DFT results

Formula, Space group, System, Method, Remark, Result, experimental value
RbNiAsF6, P3, on the lattice of RbNiSbF6, r²SCAN, -, lowest q = 0 optical phonon frequency ν_opt (minus sign if imaginary) 61.56 cm⁻¹, -
Sr3Al2P4, C2/c, -, HISS, -, calculated band gap Eg 2.25 eV, -
BeZn4Se3Te2, Imm2, -, r2SCAN+D4, -, "calculated direct gap Eg,dir 1.753 eV", -
Rb₄Au₂HCl, "P2/m, no. 10", -, HISS, -, bulk elastic modulus 11 GPa, -
Cd₆S₂SeTe₃, "P3m1, no. 156", -, GGA-PBEsol, -, bulk elastic modulus 47 GPa, -
Hf₂ZrC₃, "I4/mmm, no. 139", -, GGA-PBEsol, -, E_form -0.98 eV per atom, -
TiNi2Si2, Fmmm, -, MACE-MPA-0 (machine-learned potential), -, volume per atom 13.1 Å³ per atom, -
LiNbO3-type MgTiO₃, -, -, HSE, -, volume per atom 10.1 Å³ per atom, MgTiO3 (R-3): volume 10.25 Å³/atom (diffraction)
Mg₂Zn₄Se₃S₂Te, "P1, no. 1", -, r²SCAN, -, crystallographic density Dx 4.321 g/cc; average nearest-neighbor distance 2.418 Å; cell length a 6.601 Å; unit-cell edge length b 7.032 Å; lattice parameter c 7.051 Å; S–neighbour distance averaged over the 4 closest atoms 2.376 Å, -
SrPb₂O₂I₂, "C2/m, no. 12", +3% biaxial strain in the (001) plane, r2SCAN+rVV10, -, lowest q = 0 optical phonon frequency ν_opt (minus sign if imaginary) 33.79 cm⁻¹, -
CdHg3SSe2Te, Cm, -, LAK, doubtful: it includes the strain energy of another functional's geometry, E_form -0.22 eV per atom, -
Na2PdH4, I4/mmm, -, HSE, -, calculated band gap Eg 3.48 eV, -